{"formula": "CdMgSSe", "sg": "Pmn21, No. 31", "xc": "DFT-PBEsol", "cell volume per atom [Å³/atom]": 25.2}
{"formula": "Ba3FeTa2O9", "sg": "P-3m1", "xc": "DFT-r2SCAN", "cell volume per atom [Å³/atom]": 13.7}
{"formula": "PbSn", "sg": "I-4m2, No. 119", "xc": "MS2", "cell volume per atom [Å³/atom]": 28.9}
{"formula": "InTa3", "sg": "P4/mmm, No. 123", "xc": "HISS", "cell volume per atom [Å³/atom]": 18.5}
{"formula": "AlPd2LaMg", "sg": "P4/nmm, No. 129", "xc": "r2SCAN+rVV10", "cell volume per atom [Å³/atom]": 20.5}
{"formula": "B2 RuV", "xc": "DFT-r2SCAN", "cell volume per atom [Å³/atom]": 13.4, "expt.": "volume 13.37 Å³/atom (diffraction)"}
{"formula": "OsCr3S4", "sg": "P-1, No. 2", "xc": "HISS", "cell volume per atom [Å³/atom]": 13.8}
{"formula": "SrCa3Sc2Ag8Ge6", "sg": "Fmm2", "xc": "DFT-PBEsol", "cell volume per atom [Å³/atom]": 20.8}
{"formula": "ZnTi8", "sg": "I4/mmm, No. 139", "xc": "DFT-r2SCAN", "cell volume per atom [Å³/atom]": 16.9}
{"formula": "Au3Ba4", "sg": "R-3m, No. 166", "xc": "DFT-PBEsol", "cell volume per atom [Å³/atom]": 34.3}
{"formula": "Cd5MgTe6", "sg": "Cm, No. 8", "xc": "DFT-HSE06", "cell volume per atom [Å³/atom]": 35.1}
{"formula": "Bi4ZnMgSr2", "sg": "I-4m2, No. 119", "xc": "DFT-PBEsol", "cell volume per atom [Å³/atom]": 29.6}
{"formula": "Pd4W", "sg": "I4/m, No. 87", "xc": "EAM (force field)", "cell volume per atom [Å³/atom]": 15.5}
{"formula": "HfZr2S2Te3Se", "sg": "Cm", "xc": "r2SCAN+D3(BJ)", "cell volume per atom [Å³/atom]": 28.1}
{"formula": "IrLaSbO6", "sg": "P312, No. 149", "xc": "MACE-MPA-0 (machine-learned potential)", "cell volume per atom [Å³/atom]": 14.2}
{"formula": "Pt3Ti2", "sg": "Fmmm, No. 69", "xc": "DFT-r2SCAN", "cell volume per atom [Å³/atom]": 15.7}